HSE06 hybrid DFT gives the (101) surface of SrLa4 (I4/mmm) (11.0 Å film) a work function φ of 2.8 eV.
DFT (PBEsol) gives neutral cobalt on the aluminum site in AlCo<sub>2</sub>Mn (P4/mmm) (32-atom cell) a density of electronic states g(E) within roughly 0.4 eV on either side of the Fermi level of 0.647 states/eV per atom, a spin polarisation in the vicinity of the Fermi level of 34.94 %, a total spin magnetic moment of the cell of 37.11 Bohr magnetons and a largest on-site spin moment of 2.700 Bohr magnetons.
SevenNet-0 (machine-learned potential) gives SnMgLi<sub>2</sub>S<sub>4</sub> (Pc) an enthalpy of formation of -1.1 eV/atom.
MACE-MPA-0 (machine-learned potential) gives Ca<sub>4</sub>Sr<sub>3</sub>Ba<sub>2</sub> (C2/m) a bulk modulus B of 13 GPa.
r2SCAN meta-GGA predicts that La2ScIr4Ga3 (C222) has a lattice parameter along the a axis of 6.008 Å, a unit cell dimension b of 6.009 Å and a c-axis lattice parameter of 10.82 Å.
DFT (PBEsol) predicts that Si substituting for Ge (site 2 of 3) in ScGe2 (C2/c) (1 in 32) has a density of electronic states g(E) within roughly 0.4 eV on either side of the Fermi level of 0.399 states/eV per atom.
HSE06 hybrid DFT gives Ag substituting for In in Ni3In (P63/mmc) (1 in 6) (remark: doubtful: the cells may be in different spin or electronic states, so their differences needn't come from the stated change) a density of electronic states g(E) within roughly 0.4 eV on either side of the Fermi level of 0.308 states/eV per atom, a spin polarisation in the vicinity of the Fermi level of -24.17 %, a total spin magnetic moment of the cell of 12.33 Bohr magnetons and a largest on-site spin moment of 0.825 Bohr magnetons.
r2SCAN meta-GGA gives a neutral Au vacancy (14-fold site) in BaAu8Cu4 (C2/m) (26-atom cell) a density of electronic states g(E) within roughly 0.4 eV on either side of the Fermi level of 0.249 states/eV per atom.
SevenNet-l3i5 (machine-learned potential) predicts that ilmenite-type TiNiO<sub>3</sub> has a cell volume per atom of 10 Å3/atom. Experiment gives TiNiO3 (R-3) a volume of 10.11 Å³/atom (diffraction).
HISS gives a (11-20) slab of LaCaAsSe (R3m) (10.7 Å film) an ionization energy of 4.2 eV.
PET-OMat-S (machine-learned potential) gives Hf4MoWSi4 (P4/m, No. 83) a bulk modulus B of 173 GPa.
MACE-MPA-0 (machine-learned potential) gives the (110) surface of SrHfPd2 (P4/mmm) (4.8 Å film) a surface energy of 0.8 J/m².
r2SCAN meta-GGA predicts that a film, in (101) orientation, of AuFe<sub>2</sub>Zr<sub>3</sub> (about 9 Å thick (on the ordered crystal's own axes), with Ru for the outermost Fe) (remark: doubtful) has a work function φ of 3.7 eV.
HSE06 hybrid DFT gives K4Au2PBi (Amm2) a theoretical E<sub>g</sub> of 1.5 eV.
MS-PBEl predicts that a (100) slab of ordered GaAs<sub>0.6</sub>Sb<sub>0.4</sub> (I-4m2) (4.1 Å film) has a CBM depth below vacuum of 3.8 eV.
r2SCAN meta-GGA gives a (101) slab of ZnCu<sub>2</sub>CaBa<sub>2</sub>O<sub>6</sub> (P4/mmm) (7.3 Å film) an average nearest-neighbor distance ⟨d<sub>NN</sub>⟩ of 2.029 Å, a separation of the film's two opposite outermost atomic planes of 6.904 Å and a min. internuclear distance of 1.790 Å.
revTPSS gives In<sub>2</sub>Ag<sub>2</sub>GeO<sub>6</sub> (C2/m) a hole eff. mass (directional harmonic avg.) of 1.652 m_e.
DFT (PBEsol) predicts that strontium substituting for magnesium in VMgO<sub>2</sub> (I4<sub>1</sub>/amd) (1 in 8) has a theoretical HOMO-LUMO gap of 0.000 eV.
r2SCAN meta-GGA gives a (100) slab of MoTa<sub>3</sub> (Pmma) (9.2 Å film) a work function φ of 4.8 eV.
DFT (PBEsol) predicts that a neutral vacancy on the gold sublattice in Al<sub>7</sub>Au (Fm-3m) (64-atom cell) has a density of electronic states g(E) within roughly 0.4 eV on either side of the Fermi level of 0.387 states/eV per atom.
mBEEF gives boron substituting for carbon (next to 2 Nb and 4 Zr) in NbZr<sub>3</sub>C<sub>4</sub> (Cmmm) (6.25% B) a density of electronic states g(E) within roughly 0.4 eV on either side of the Fermi level of 0.214 states/eV per atom.
r2SCAN meta-GGA predicts that manganese substituting for silicon in Ba<sub>3</sub>SiO<sub>5</sub> (I4/mcm) (1 in 4) has a total spin magnetic moment of the cell of 3 Bohr magnetons and a largest on-site spin moment of 2.348 Bohr magnetons.
OFR2 gives IrRuZrSc (F-43m) (remark: doubtful: it includes the strain energy of another functional's geometry) an enthalpy of formation of -0.9 eV/atom.
GW (G0W0@r2SCAN) predicts that a film, in (100) orientation, of BeCN<sub>2</sub> (about 9 Å thick (on the ordered crystal's own axes)) has a theoretical E<sub>g</sub> of 6.8 eV.
HSE06 hybrid DFT predicts that a (101) slab of rutile VO<sub>2</sub> (P4<sub>2</sub>/mnm) (11.9 Å film) has a work function φ of 5.6 eV. When VO2 (P21/c) is measured, the work function is 4.81 eV.
OFR2 gives a neutral vacancy on the hafnium sublattice in Hf<sub>6</sub>NO (R-3) (32-atom cell, from the pure elements) (remark: doubtful: it includes the strain energy of another functional's geometry) a formation energy E<sub>f</sub> of 3.6 eV.
DFT (PBEsol) gives a (101) slab of La<sub>2</sub>Ca<sub>4</sub>As<sub>3</sub>O<sub>2</sub> (I4/mmm) (4.4 Å film) a surface energy of 0.8 J/m².
HSE06 hybrid DFT gives a neutral O interstitial in PbZrO3 (Imma) (30-atom cell) a theoretical widest gap in the density of states around E<sub>F</sub> of 1.435 eV, a theoretical HOMO-LUMO gap of 1.429 eV, a total spin magnetic moment of the cell of 2 Bohr magnetons and a largest on-site spin moment of 1.220 Bohr magnetons.
r2SCAN meta-GGA gives a neutral vacancy on the selenium sublattice (next to 1 Au and 3 Ni) in Ni<sub>5</sub>AuSe<sub>8</sub> (F-43m) (28-atom cell, from the pure elements) a formation energy E<sub>f</sub> of 1.0 eV.
HSE03 gives a (010) slab of ordered Sc<sub>0.75</sub>Al<sub>0.25</sub>N (Pmmn) (11.1 Å film) a theoretical minimum vertical band gap of 1.293 eV.
r2SCAN meta-GGA gives a (11-20) slab of VBaF<sub>6</sub> (R-3m) (3.7 Å film) a largest on-site spin moment of 0.836 Bohr magnetons.
r2SCAN meta-GGA predicts that the (010) surface of CaP4 (P21/c) (10.3 Å film) has a surface energy of 0.8 J/m².